First-principles data

Crystal	Symmetry	System	Functional	V/N [A^3/atom]	experimental value
orthorhombic NbSi4C2Ge3	Imm2	-	HISS	16.2	-
NaCl-type SnSe	-	-	LDA	25.7	volume = 27.27 Å³/atom (diffraction)
monoclinic KRbMg3GeP4	P2	+2.4% [001] uniaxial strain	LDA	24.2	-
tetragonal Nb5Cr	P4/mmm	-	r2SCAN	16.9	-
orthorhombic MnCo2Bi	Immm	-	r2SCAN	14.4	-
ZnZr	P-3m1	-	PET-OMat-S (machine-learned potential)	20.1	ZnZr (Pm-3m): volume = 18.56 Å³/atom (diffraction)
orthorhombic V3B4	Immm	-2% [100] uniaxial strain	PET-OMat-S (machine-learned potential)	8.5	unstrained V3B4 (Immm): volume = 8.52 Å³/atom (diffraction)
AuCu5Al2	I4/mmm	-	MACE-MPA-0 (machine-learned potential)	13.3	-
cubic Na3SeO4H	P-43m	-	SG4	14.6	-
MgAlGaSnAs4	I-4	at 4 GPa	PBEsol	23.6	-
BaYZn4	C2/m	-	SG4	22.9	-
Ti2MoRu	Fm-3m	-	AM05	14.7	-
cubic Ti3Sb	Pm-3m	-	PBEsol	17.2	Ti3Sb (Pm-3n): volume = 17.76 Å³/atom (diffraction)
tetragonal Nb2TaIr	P4_2/mmc	-	r2SCAN+rVV10+SOC	16.9	-
antiperovskite Y3AlC	-	-	LDA	22.1	-
Nb3Al	P4/mmm	-	HSE06	17.3	-
rock-salt TiC	Fm-3m	-	LDA	9.6	volume = 10.13 Å³/atom (diffraction)
monoclinic InAlTe2	Cm	-	LDA	29.4	-
monoclinic Al4Se3S	Cm	-	BEEF-vdW	26.1	-
rhombohedral PbHg2ZnS4	R3m	-	PET-OMat-S (machine-learned potential)	27.1	-
tetragonal BaPdGa	P4/nmm	-	vdW-DF-C09	26.6	-
Ti2SiC	P4/mmm	-	LDA	12.5	-
tetragonal Na2HgSiS4	I-42m	-	r2SCAN	24.3	-
tetragonal Bi2S3	P-42_1c	-	PBEsol	27.5	Bi2S3 (Pnma): volume = 25.11 Å³/atom (diffraction)